DFT results

trigonal ordered In$_{0.5}$Ga$_{0.5}$N (space group No. 156)
functional: rev-vdW-DF2
theoretical band gap: 0.23 eV
measured: In0.5Ga0.5N (alloy, wurtzite, P63mc): band gap = 1.75 eV (film, 295 K, optical absorption)

Ba2BiTaO6 (space group R-3)
functional: optB88-vdW
remark: doubtful
hole mass (harmonic mean over directions): 0.437 m_e

MgCd2HgSe4 (space group Pmm2), +3% uniaxial strain along [010], other dimensions held
functional: PBE
hole mass (harmonic mean over directions): 0.163 m_e
energy relative to the unstrained cell: 5.054 meV/atom
uniaxial stress, positive in tension: 1.946 GPa

ordered SnS$_{0.5}$Se$_{1.5}$, free-standing 2D crystal
functional: PBE
mean distance to the nearest neighbour: 2.679 Å
height between the outermost atoms: 3.225 Å
lattice constant a: 3.829 Å
lattice constant b: 6.623 Å
mean distance from the Sn site to its 6 nearest neighbours: 2.709 Å

rhombohedral InAlO$_3$ (space group No. 167)
functional: mBJ
mean electron effective mass: 0.36 m_e

VS$_2$, free-standing 2D crystal, uniaxial ε = +1.5% along the shortest lattice translation
functional: PBE
ionization energy: 5.86 eV

monoclinic ZnGeO$_3$ (space group No. 15), uniaxial strain ∥ [001]: +2.4%
functional: PBE
remark: doubtful
hole mass (harmonic mean over directions): 4.829 m_e

KHgI3 (space group Pm-3m)
functional: PBEsol
density of states within about 0.2 eV of the Fermi level: 0.250 states/eV per atom

orthorhombic TiV$_2$WN$_4$ (space group No. 25), (001) plane strained biaxially by +0.8%
functional: PBE
longest distance from W to its first shell of neighbours: 2.133 Å
strain normal to the (001) plane: -0.394 %

Mg3SbBi (space group P3m1), -1.6% biaxial strain in the (0001) plane
functional: MACE-MPA-0 (machine-learned potential)
energy relative to the unstrained cell: 3.283 meV/atom
mean in-plane stress, positive in tension: -1.203 GPa

tetragonal SnCdSeTe (space group No. 99)
functional: PBE
volume: 28.6 Å³/atom

tetragonal SnS$_2$ (space group No. 122)
functional: PBEsol
volume: 27.5 Å³/atom

FePtNi6 (space group P4/mmm)
functional: MACE-MPA-0 (machine-learned potential)
bulk modulus: 212 GPa

CuZn2GaSe4 (space group R3m), +2% biaxial strain in the (0001) plane
functional: PBEsol
volume: 22.9 Å³/atom

Al4P2AsSb (space group Cm)
functional: MACE-MPA-0 (machine-learned potential)
remark: without LO-TO splitting
highest zone-center phonon frequency: 402 cm-1

orthorhombic InNa$_3$O$_2$ (space group No. 47)
functional: PBEsol
volume: 17.2 Å³/atom

rhombohedral ScInO$_3$ (space group No. 161), (10$\bar{1}$0) plane strained biaxially by -1%
functional: RPBE
volume: 12.9 Å³/atom

tetragonal CaLaAlO$_4$ (space group No. 107), under biaxial strain of +3% in the (110) plane, other dimensions fixed
functional: PBE
mean distance to the nearest neighbour: 2.119 Å
shortest distance from O to its first shell of neighbours: 1.907 Å
longest distance from O to its first shell of neighbours: 2.372 Å

hexagonal SnC (space group No. 186), uniaxial strain ∥ [1$\bar{1}$00]: -1.6%
functional: PBEsol
lattice constant a: 3.513 Å
lattice constant c: 11.64 Å
density: 6.908 g/cm³
mean distance to the nearest neighbour: 2.161 Å
shortest distance from C to its first shell of neighbours: 2.160 Å
longest distance from C to its first shell of neighbours: 2.179 Å

tetragonal ScGe$_2$TaO$_6$ (space group No. 123)
functional: PBEsol
mean electron effective mass: 0.25 m_e

hexagonal LiMn$_6$In$_3$Sb$_3$ (space group No. 187)
functional: PBEsol
net magnetic moment: 1.02 μB/atom

monoclinic ordered RbTa$_{0.5}$Nb$_{0.5}$O$_3$ (space group No. 6), lattice parameters set to K$_2$TaNbO$_6$ values
functional: PBEsol
remark: doubtful
hole mass (harmonic mean over directions): 1.446 m_e

Ga5AlP6 (space group P3m1), +0.5% uniaxial strain along [1-100]
functional: PBEsol
remark: doubtful
mean electron effective mass: 0.17 m_e

Cs₂NaAlCl₆ (space group Fm3̄m)
functional: PBEsol
theoretical smallest direct gap: 4.065 eV